DFT results

When Y<sub>2</sub>ScInN<sub>4</sub> (Pmmm, #47) is calculated with DFT-r2SCAN, the electron effective mass m* is 0.26 m_0. When NbCuNi6 (Cmmm) (at 2 GPa) is calculated with PET-OMat-S (machine-learned potential), the wavenumber of the lowest-lying optical phonon at the Brillouin zone centre (negative if imaginary) is 95.56 cm-1. When Al<sub>5</sub>As<sub>2</sub>P<sub>3</sub> (R3m, #160) is calculated with evGW@r2SCAN, the theoretical band gap E<sub>g</sub> is 2.29 eV. We ran DFT (LDA) on NiO2 (P63mc) (+0.75% biaxial strain in the (0001) plane) and found that its theoretical band gap E<sub>g</sub> is 0.82 eV. When 4Hb-TaS2 (P63/mmc) (+1% biaxial strain in the (0001) plane, other dimensions held) is calculated with r2SCAN+D3(BJ), the mean nearest-neighbor separation is 2.472 Å, the minimum distance from S to its nearest neighbors is 2.466 Å and the distance from S to its farthest first-shell neighbor is 2.478 Å. We ran DFT-PBEsol on scandium oxysulfide (P-3m1, #164) and found that its static dielectric constant ε<sub>0</sub> is 18.3. When Sr<sub>2</sub>Cu<sub>2</sub>ZnO<sub>2</sub>S<sub>2</sub> (I4/mmm, #139) is calculated with DFT-r2SCAN, the theoretical band gap E<sub>g</sub> is 1.28 eV. When it is measured, the band gap is 2.5 eV. We ran DFT-PBEsol on BaLaO (P4/nmm, #129) (remark: doubtful: it relaxed to a cell whose proportions differ from the given one's by over 8%) and found that its electronic density of states near the Fermi level (within about 0.2 eV) is 1.512 states/eV per atom, its Hill-averaged shear modulus G<sub>H</sub> is 10.37 GPa, its Hill Young's modulus E<sub>H</sub> is 25.19 GPa, its elastic stiffness coefficient c<sub>11</sub> is 53.81 GPa, its elastic stiffness coefficient c<sub>12</sub> is -0.40 GPa and its elastic stiffness coefficient c<sub>13</sub> is 7.83 GPa. We ran DFT-PBEsol on HfTi2C2 (R-3m) and found that its electronic density of states near the Fermi level (within about 0.2 eV) is 0.540 states/eV per atom, its Hill-averaged shear modulus G<sub>H</sub> is 71.28 GPa, its Hill Young's modulus E<sub>H</sub> is 186.0 GPa, its elastic stiffness coefficient c<sub>11</sub> is 396.9 GPa, its elastic stiffness coefficient c<sub>12</sub> is 78.33 GPa and its elastic stiffness coefficient c<sub>13</sub> is 56.01 GPa. We ran optB88-vdW on filled β-cristobalite-type CsTaN<sub>2</sub> (Fd-3m, #227) and found that its electron effective mass m* is 0.37 m_0. We ran optB88-vdW on Nb2W2CN3 (P3m1) and found that its theoretical band gap E<sub>g</sub> is 0.00 eV. We ran DFT-HSE06 on Y3AlN (Pm-3m) (+0.8% biaxial strain in the (111) plane) and found that its volume per atom is 21.8 Å³ per atom. We ran DFT-r2SCAN on ZrNb3Al2C2 (P3m1) and found that its room-temperature resistivity is 30.9 μΩ-cm. We ran DFT-PBEsol on Ba<sub>2</sub>LaSbO<sub>6</sub> (R-3, #148) (remark: without LO-TO splitting) and found that its top zone-centre optical mode is 700 cm-1. We ran DFT-r2SCAN on MnNiO<sub>2</sub> (Cmmm, #65) (at 8 GPa) (remark: without LO-TO splitting) and found that its top zone-centre optical mode is 536 cm-1. We ran DFT-HSE06 on TiTa<sub>2</sub>W (C2, #5) and found that its volume per atom is 17.2 Å³ per atom. When Zn<sub>7</sub>S<sub>4</sub>TeSe<sub>2</sub> (Cm, #8) is calculated with DFT-HSE06, the wavenumber of the lowest-lying optical phonon at the Brillouin zone centre (negative if imaginary) is 42.62 cm-1. When CdPdNiIn (F-43m, #216) is calculated with HSEsol, the volume per atom is 15.6 Å³ per atom. We ran DFT-HSE06 on Sr8RuIr3 (Pm-3m) (-1% uniaxial strain along [111]) and found that its volume per atom is 31.6 Å³ per atom. We ran MACE-MPA-0 (machine-learned potential) on Hf<sub>2</sub>Ti<sub>2</sub>As (P-3m1, #164) and found that its volume per atom is 19.7 Å³ per atom. When iridium trifluoride (R-3c, #167) is calculated with vdW-DF-C09, the volume per atom is 11.8 Å³ per atom. When IrF3 (R-3c) is measured, the volume is 12.13 Å³/atom (diffraction). When Ge<sub>3</sub>Si<sub>11</sub> (R3m, #160) is calculated with DFT-HSE06, the theoretical band gap E<sub>g</sub> is 1.06 eV. We ran PET-MAD-S 1.6 (machine-learned potential) on LaPtSn (P-6m2, #187) (-1.2% biaxial strain in the (11-20) plane) (remark: without LO-TO splitting) and found that its top zone-centre optical mode is 177 cm-1. When HgCd<sub>4</sub>SSe<sub>4</sub> (R3m, #160) is calculated with Stillinger-Weber (force field), the elastic stiffness coefficient c<sub>44</sub> is 27.16 GPa, the ν<sub>VRH</sub> is 0.269, the speed of sound (longitudinal, polycrystalline) is 3.937 km s⁻¹, the polycrystalline shear wave velocity is 2.214 km s⁻¹ and the Debye temperature from elastic wave velocities is 243.9 K.